First-principles data

With PW91, we obtain for an ultrathin sheet of tungstenite (WS$_{2}$) (P6$_{3}$/mmc) (2 layers) an ionization energy of 5.41 eV. Experimentally, WS2 (R3m) has an ionisation energy of 5.74 eV (film, 1 layer). With RPBE, we obtain for a (001)-oriented HfTiO$_{4}$ surface (P2/c) (10.2 Å film) an ionization energy of 5.91 eV. Calculations on an ultrathin sheet of WSSe (R3m) (2 layers) with DFT (LDA) (remark: doubtful) yield an ionization energy of 4.66 eV. Calculations on a (100)-oriented Pb$_{2}$SnSe$_{3}$ surface (I4/mmm) (8.6 Å film) with optB86b-vdW yield an ionization energy of 4.74 eV. Calculations on an ultrathin sheet of alpha-MoO$_{3}$ (2 layers) with rev-vdW-DF2 yield an ionization energy of 8.67 eV. Measurements on MoO3 (Pnma) find an ionisation energy of 9.5 eV. Calculations on a (100)-oriented NaCuSe surface (P4/nmm) (8.1 Å film) with PBE+D4 yield an ionization energy of 3.43 eV. Calculations on a (110)-oriented YScN$_{2}$ surface (P4/mmm) (4.7 Å film) with DFT-PBEsol yield an ionization energy of 2.84 eV. With DFT (LDA), we obtain for a (001)-oriented SiGe surface (C2/c) (9.6 Å film, hydrogen-capped) an ionization energy of 4.48 eV. Calculations on a sheet of 2H-WTe2 (P63/mmc) (4 layers) with HSE06@PBE yield an ionization energy of 4.72 eV. Calculations on an ultrathin sheet of SnPtS$_{2}$Se$_{2}$ (Pm) (1 layer) with DFT-r2SCAN (remark: doubtful) yield an ionization energy of 5.71 eV. Calculations on the (010) surface of SnSi3 (Fmm2) (19.2 Å film, hydrogen-capped) with DFT-r2SCAN yield an ionization energy of 4.40 eV. With DFT-PBEsol, we obtain for a sheet of SnGeBi2Sb2Te8 (remark: doubtful) an ionization energy of 4.54 eV.